First-principles data

Crystal, Space group, Case, Functional, Remark, Result, experiment
trigonal RbHgBiBr6, P312, -, r2SCAN, -, lattice constant a 7.377 Å; lattice constant c 7.501 Å; density 4.577 g/cm³; mean distance to the nearest neighbour 2.908 Å; mean distance from Br to its 2 nearest neighbours 2.857 Å, -
tetragonal Ca3Ga2O6, I4/mmm, under 6 GPa pressure, r2SCAN+D3(BJ)-ATM, -, static dielectric constant 23.6, -
hexagonal ZnTe (zinc telluride), P6_3mc, -, r2SCAN, -, computed band gap 1.80 eV, ZnTe (F-43m): band gap 2.26 eV
tetragonal ZrTi2AgN, P4/mmm, +1% [110] uniaxial strain, PBEsol, without LO-TO splitting, highest zone-center phonon 626 cm-1, -
orthorhombic Ta2NbSi6, C222, -, PET-OMat-S (machine-learned potential), -, lowest optical phonon at the zone centre (negative if imaginary) 113.9 cm⁻¹, -
hexagonal ZrNbAs2, P-6m2, -, MS-PBEl, -, formation energy -0.82 eV/atom, -
orthorhombic SnGe3Si, Imm2, -, HSE06, -, formation energy 0.07 eV/atom, -
orthorhombic TaPt, Cmcm, -, HISS, -, computed band gap 0.00 eV, "TaPt (phase not stated): band gap 0 eV (a metal, no gap)"
tetragonal Co2PtNiAl2, P4mm, -, HSE06, doubtful: the cell isn't fully relaxed, magnetic moment 0.54 μB/atom, -
tetragonal CsAlTe2, I4/mcm, -, r2SCAN, -, computed smallest direct gap 2.567 eV, -
rhombohedral LiAg3TiSeS3, R3m, -, LDA, -, computed band gap 1.22 eV, -
rhombohedral BiAlF6, R-3, under 16 GPa pressure, DD-r2SCANH+SOC, -, computed smallest direct gap 8.123 eV, -
rhombohedral HgAl4Sb4S, R3m, -, PBEsol, -, density 4.837 g/cm³; mean distance to the nearest neighbour 2.579 Å; lattice constant a 4.333 Å; lattice constant c 52.42 Å; mean distance from the Al site to its 4 nearest neighbours 2.632 Å, -
tetragonal OsGa3, P4_2/mnm, under 6 GPa pressure, HSE06, -, computed band gap 1.09 eV, -
TaZnAl2, P4/mmm, -, r2SCAN, -, lattice constant a 3.970 Å; lattice constant c 3.869 Å; density 8.179 g/cm³; mean distance to the nearest neighbour 2.771 Å, -
tetragonal ScNaTe2, P-42_1m, -, DD-r2SCANH, -, computed band gap 1.46 eV, "ScNaTe2 (R-3m): band gap 1.2 eV (powder, optical absorption)"
rhombohedral InGeTe2, R-3m, "biaxial ε∥ = -1.5%, (0001) plane", BEEF-vdW, -, lowest optical phonon at the zone centre (negative if imaginary) 24.98 cm⁻¹, -
cubic MgCd3S4, P-43m, "-2.4% biaxial strain in (001), no Poisson relaxation", PET-OMat-S (machine-learned potential), -, "energy relative to the unstrained cell 11.04 meV/atom; mean in-plane stress, positive in tension -3.056 GPa", -
tetragonal CdMg4S4Se, I-4m2, "biaxial ε∥ = -1.5%, (110) plane", r2SCAN, -, static dielectric constant 6.8, -
trigonal Mg3Mn2HgSe6, P3m1, -, PBEsol+DMFT, not the ground state, largest lasting moment of a d shell in the paramagnet 4.834 μB; largest instantaneous moment of a d shell 4.851 μB, -
Sc4La3BiO12, P1, -1% biaxial strain in the (001) plane, r2SCAN, -, lattice constant a 5.686 Å; lattice constant b 5.690 Å; lattice constant c 10.02 Å; density 6.239 g/cm³; mean distance to the nearest neighbour 2.129 Å; shortest distance from O to its first shell of neighbours 2.027 Å, -
SbTe2, C2/m, -, r2SCAN, without LO-TO splitting, highest zone-center phonon 168 cm-1, -
monoclinic Li2MgSnS4, P2/m, -, r2SCAN, -, lowest optical phonon at the zone centre (negative if imaginary) 99.50 cm⁻¹, -
ThTeF2, Pmmn, -, WC, -, computed band gap 1.22 eV, -